Computed values

Crystal, Space group, Case, Functional, Remark, Result, experiment
Ba2ZrSnO6, Fm-3m, -, HSE06@PBE, -, calculated E_gap 5.97 eV, "BaZr0.5Sn0.5O3 (alloy, Pm-3m): band gap = 4.2 eV (UV-vis diffuse reflectance at room temperature)"
CNbSiTi, "R3m, rhombohedral", under 6 GPa pressure, PW91, -, density of electronic states g(E) within roughly 0.2 eV on either side of the Fermi level 0.593 states/eV per atom; average Fermi velocity 4.193 10⁵ m/s, -
KMnP2S7, "C2, monoclinic", -, HSE06, -, maximum local spin moment 3.829 Bohr magnetons, -
BBe2F2O3Rb, "R32, rhombohedral", -, PBEsol, -, mh* (harmonic average over directions) 2.510 m₀, -
strontium hafnium oxide (SrHfO3), "P4/mbm, tetragonal", -, HSE06@PBE, -, calculated E_gap 5.52 eV, "SrHfO3 (cubic perovskite, Pm-3m): band gap = 6.1 eV"
cubic potassium metaaluminate, -, -, RPBE, -, volume per atom 16.9 Å^3/atom, "KAlO2 (Pbca): volume = 14.35 Å³/atom (300 K, diffraction)"
GaO6Sc3, "R3, rhombohedral", "+3% (11-20) biaxial strain, out-of-plane dimension fixed", r2SCAN, doubtful, mh* (harmonic average over directions) 1.401 m₀, -
AlMgMo4, "C2/m, monoclinic", ε_biax = -2.4% in the (001) plane, PBEsol, -, volume per atom 15.5 Å^3/atom, -
CoHfNiSi2, "I-4m2, tetragonal", "ε_[110] = +0.5%, uniaxial", PBEsol, -, mean transverse normal strain -0.128 %, -
ordered In0.5Ga0.5P, "P3m1, trigonal", -, PET-OMat-S (machine-learned potential), -, volume per atom 23.6 Å^3/atom, -
MoSe2, -, sheet, PBEsol, -, conduction band minimum below the vacuum level 3.79 eV, -
As2BiMg3P, "P-6m2, hexagonal", -, PBE, -, formation energy from the elements -0.19 eV atom⁻¹, -
Pb2SSe2Zn, "Cm, monoclinic", -, MACE-MPA-0 (machine-learned potential), -, volume per atom 29.1 Å^3/atom, -
MgBa2TeO6, Fm-3m, -, MACE-MPA-0 (machine-learned potential), -, Voigt–Reuss–Hill shear modulus 62.65 GPa; polycrystalline Young's modulus (Hill) 156.6 GPa; C11 157.8 GPa; C12 77.43 GPa; C44 84.38 GPa; VRH Poisson's ratio 0.250, -
As4Mo2TaW, "Pmm2, orthorhombic", cell parameters taken from TaWMo2P4, r2SCAN+rVV10, -, calculated E_gap 0.00 eV, -
PtSiZr, "F-43m, cubic", ε_biax = -1.5% in the (001) plane, PBE, -, min. optical phonon freq. at Γ (imag. as negative) 209.1 cm⁻¹, -